[GGA-PBEsol] Ta3CN2 [Amm2, no. 38], +2.25% [010] uniaxial strain, lateral dimensions fixed: ⟨d_NN⟩ = 2.094 Å, minimum distance from N to its nearest neighbors = 2.041 Å, maximum distance from N to its first-shell neighbors = 2.205 Å
[GGA-PBE] In2HfNbSi2 [P-3m1, no. 164]: ρ_calc = 8.271 g/cm³, ⟨d_NN⟩ = 2.761 Å, cell parameter a = 4.792 Å, c = 5.625 Å, ⟨d⟩ from the Nb site to its 14 NNs = 3.047 Å
[rev-vdW-DF2] GeBi4Te7 [P-3m1], +0.5% biaxial strain in the (0001) plane: cell parameter a = 4.410 Å, c = 23.81 Å, ρ_calc = 7.462 g/cm³, ⟨d_NN⟩ = 3.086 Å, minimum distance from Ge to its nearest neighbors = 3.028 Å, maximum distance from Ge to its first-shell neighbors = 3.028 Å; vs expt.: unstrained GeBi4Te7 (hexagonal, P-3m1): a = 4.352, c = 23.925 Å; unstrained GeBi4Te7 (trigonal, P-3m1): density = 7.638 g/cm³ (from X-ray cell)
[GGA-PBE] zincblende CdTe [F-43m, no. 216], -1.2% (001) biaxial strain: lowest zone-center optical phonon frequency (negative if imaginary) = 132.6 cm-1
[r²SCAN] Al5GaN6 [P31m, no. 157]: hole effective mass m_h* harmonically averaged over directions = 0.662 m_0, Voigt–Reuss–Hill shear modulus = 129.4 GPa, E_Hill = 321.7 GPa, c11 = 399.9 GPa, c12 = 137.1 GPa
[MACE-MPA-0 (machine-learned potential)] LiAuB2C2 [P-3m1, no. 164] (remark: doubtful: it relaxed to a cell whose proportions differ from the given one's by over 8%): mean atomic volume = 14 Å^3/atom
[GGA-PBEsol] SrFePt [Imma, no. 74]: DOS within ~0.2 eV of E_F = 0.784 states/eV per atom, spin polarization ratio near the Fermi energy = -50.99 %, maximum atom-resolved spin moment = 2.627 μ_B
[revTPSS] Sr2HfPbO6 [I4/m, no. 87] (remark: doubtful): hole effective mass m_h* harmonically averaged over directions = 1.520 m_0
[Tersoff (force field)] GeSi3 [P-4m2, no. 115], +1.2% (100) biaxial strain (remark: without LO-TO splitting): highest phonon wavenumber at q = 0 (without LO–TO splitting) = 510 cm-1; vs expt.: Si0.75Ge0.25 (diamond-type random alloy, Fd-3m): highest zone-centre phonon = 502 cm⁻¹ (film, 300 K, Raman scattering)
[PET-OMAD-S (machine-learned potential)] Cd3Zn3STe5 [Cm, no. 8]: mean atomic volume = 29 Å^3/atom
[GGA-PBEsol] TiNbSi4 [F222, no. 22], [001] axis strained uniaxially by -1.5%: maximum distance from Nb to its first-shell neighbors = 2.794 Å, mean transverse strain ε_trans = 0.269 %
[GGA-PBE] vacancy-ordered double perovskite Rb2WCl6: DOS within ~0.2 eV of E_F = 1.334 states/eV per atom, Voigt–Reuss–Hill shear modulus = 5.48 GPa, E_Hill = 13.97 GPa, c11 = 15.63 GPa, c12 = 7.60 GPa, c44 = 6.76 GPa
[r²SCAN] PbCdTe2 [R-3m, no. 166], [0001] axis strained uniaxially by -2.4%: elastic strain energy = 2.554 meV/atom, uniaxial stress σ (positive in tension) = -1.064 GPa
[GFN1-xTB (tight binding)] Pb3ZnTe4 [R-3m, no. 166]: mean atomic volume = 29 Å^3/atom
[r²SCAN] GaSe, sheet: ionization potential = 6.1 eV
[MACE-MPA-0 (machine-learned potential)] MgZn7O8 [Pm]: mean atomic volume = 12 Å^3/atom